According to r2SCAN+D3(BJ), GaBNP (P-6m2) has a length of lattice vector a of 3.185 Å, a unit-cell parameter c of 7.516 Å, a mass per unit volume of 3.156 g/cm^3 and a mean nearest-neighbour distance of 1.839 Å.
At the PBEsol level, CuZrWO6 (P42nm) (+1% biaxial strain in the (110) plane) shows a length of lattice vector a of 4.773 Å, a unit-cell parameter c of 9.199 Å, a mass per unit volume of 6.888 g/cm^3, a mean nearest-neighbour distance of 1.953 Å, a min. O–1NN distance of 1.893 Å and a longest O bond length in the first coordination shell of 2.133 Å.
At the PBEsol level, KLaTi2O6 (Amm2) (+2% biaxial strain in the (001) plane) shows a length of lattice vector a of 7.957 Å, a lattice parameter b of 5.605 Å, a unit-cell parameter c of 5.427 Å, a mass per unit volume of 5.073 g/cm^3, a mean nearest-neighbour distance of 2.084 Å and a min. O–1NN distance of 1.921 Å.
According to r2SCAN+rVV10, SnMgSTe (R3m) (-1% biaxial strain in the (0001) plane) has a length of lattice vector a of 4.059 Å, a unit-cell parameter c of 21.25 Å, a mass per unit volume of 4.973 g/cm^3, a mean nearest-neighbour distance of 2.782 Å, a min. Te–1NN distance of 3.010 Å and a longest Te bond length in the first coordination shell of 3.142 Å.
According to PBE, Hg2CdTe3 (C2) has a length of lattice vector a of 7.934 Å, a lattice parameter b of 4.869 Å, a unit-cell parameter c of 10.52 Å, a mass per unit volume of 7.347 g/cm^3, a mean nearest-neighbour distance of 2.751 Å and a cell angle beta (conventional cell) of 94.16 deg.
At the PBE level, Zr3Ta3Ga4 (Amm2) shows a length of lattice vector a of 3.541 Å, a lattice parameter b of 10.11 Å, a unit-cell parameter c of 10.19 Å, a mass per unit volume of 9.973 g/cm^3, a mean nearest-neighbour distance of 2.645 Å and a min. Ga–1NN distance of 2.487 Å.
At the PBEsol level, NaFeO2 (C2/m) (+1% uniaxial strain parallel to [001]) shows a length of lattice vector a of 5.323 Å, a lattice parameter b of 2.950 Å, a unit-cell parameter c of 5.642 Å, a mass per unit volume of 4.399 g/cm^3, a mean nearest-neighbour distance of 2.091 Å and a min. Na–1NN distance of 2.355 Å. Experimentally, unstrained NaFeO2 (phase not stated) has a density of 4.05 g/cm³.
At the PBEsol level, RbBe2BO3F2 (R32) shows a length of lattice vector a of 4.447 Å, a unit-cell parameter c of 19.87 Å, a mass per unit volume of 2.932 g/cm^3, a mean nearest-neighbour distance of 1.609 Å, a min. Rb–1NN distance of 2.838 Å and a longest Rb bond length in the first coordination shell of 2.838 Å. Experiment gives RbBe2BO3F2 (R32) a = 4.439, c = 19.82 Å (293 K, diffraction).
According to PBEsol, IrCu7 (P4/mmm) (-1.5% uniaxial strain parallel to [110]) has a length of lattice vector a of 3.599 Å, a unit-cell parameter c of 7.282 Å, a mass per unit volume of 11.22 g/cm^3, a mean nearest-neighbour distance of 2.527 Å, a min. Ir–1NN distance of 2.528 Å and a longest Ir bond length in the first coordination shell of 2.593 Å.
At the PBEsol level, WTiO4 (I-4m2) (at a pressure of 5 GPa) (remark: doubtful: the cell may not be fully relaxed) shows a length of lattice vector a of 3.881 Å, a unit-cell parameter c of 8.400 Å, a mass per unit volume of 7.762 g/cm^3, a mean nearest-neighbour distance of 1.941 Å, a min. Ti–1NN distance of 1.941 Å and a longest Ti bond length in the first coordination shell of 2.074 Å.
According to PBEsol, Zr3Sn (Fm-3m) (+1.5% uniaxial strain parallel to [111]) has a length of lattice vector a of 7.007 Å, a mass per unit volume of 7.579 g/cm^3, a mean nearest-neighbour distance of 3.018 Å, a min. Sn–1NN distance of 3.026 Å, a longest Sn bond length in the first coordination shell of 3.057 Å and an avg. transverse strain ε_T of -0.421 %.
At the PBE level, V2NbTa2C5 (Immm) (+2.4% uniaxial strain along [010]) shows a length of lattice vector a of 3.085 Å, a lattice parameter b of 4.488 Å, a unit-cell parameter c of 15.38 Å, a mass per unit volume of 9.618 g/cm^3, a mean nearest-neighbour distance of 2.162 Å and a min. V–1NN distance of 2.141 Å.